## cubic perovskite potassium lead tribromide
HSE06@PBE results
calculated VBM–CBM gap: 2.11 eV

## Nb3Mo4 (C2/m)
revPBE results
calculated VBM–CBM gap: 0.00 eV

## cubic perovskite SnTiO3
WC results
calculated VBM–CBM gap: 0.92 eV
measured: SnTiO3 (R-3): band gap = 1.82 eV (powder, diffuse reflectance)

## Na2LiGa3S3Se3 (P31m), P31m order with 33% unlike pairs
WC results
calculated VBM–CBM gap: 0.86 eV

## RuPt (R-3m), (0001) in-plane biaxial strain of -0.5%
TPSS results
calculated VBM–CBM gap: 0.00 eV

## ordered In0.5Ga0.5Se (P3m1), (0001) in-plane biaxial strain of -0.75%
HSE06@PBE results
calculated VBM–CBM gap: 1.35 eV

## NaAgH2O2 (P21212), uniaxial [100] strain of +2%
PBE results
calculated VBM–CBM gap: 1.36 eV

## Pt5Pd3Si8 (Pm)
PBE results
calculated VBM–CBM gap: 0.00 eV

## tungsten triselenide (C2/m)
r2SCAN results
calculated VBM–CBM gap: 0.00 eV

## phosphorus tribromide (P63), (0001) in-plane biaxial strain of -0.5%
PBE0 results
calculated VBM–CBM gap: 4.70 eV

## ordered Sn0.5Ge0.5Se (Pmc21), (001) in-plane biaxial strain of -1.5%
rev-vdW-DF2 results
calculated VBM–CBM gap: 0.39 eV

## InSbSeTe2, 2D slab, lattice parameters set to BiSbSeTe2 values
HSE06 results
calculated VBM–CBM gap: 1.11 eV

## Ag2ZnPbS4 (I-42m), -1.2% biaxial strain in the (100) plane
PBEsol results
calculated VBM–CBM gap: 0.00 eV

## cobalt monosilicide (F-43m)
TPSS results
calculated VBM–CBM gap: 0.00 eV

## Co7PtPd6 (P4/mmm), P = 16 GPa
vdW-DF2 results
calculated VBM–CBM gap: 0.00 eV

## RbNaCO3 (P3m1)
PBEsol results
calculated VBM–CBM gap: 2.96 eV

## B3 aluminum phosphide, (110) in-plane biaxial strain of -1%
HSE06@PBE results
calculated VBM–CBM gap: 2.23 eV
measured: unstrained AlP (F-43m): band gap = 2.45 eV (300 K)

## InSbTe3 (R3m)
rVV10 results
calculated VBM–CBM gap: 0.00 eV

## cadmium telluride, uniaxial [111] strain of -1%
PBEsol results
calculated VBM–CBM gap: 0.61 eV
measured: unstrained CdTe (cubic, F-43m): band gap = 1.45 eV

## In2O2Te (I4/mmm)
r2SCAN results
calculated VBM–CBM gap: 0.00 eV

## MgCd3ZnTe5 (Cm), (001) in-plane biaxial strain of +1%
r2SCAN results
calculated VBM–CBM gap: 1.53 eV

## BaPtGe (P213)
PBEsol results
calculated VBM–CBM gap: 0.00 eV

## GaAl2As3 (P3m1), under biaxial strain of +1.5% in the (0001) plane, other dimensions fixed
PBEsol results
calculated VBM–CBM gap: 0.79 eV

## scheelite strontium tungstate
PBE results
calculated VBM–CBM gap: 4.45 eV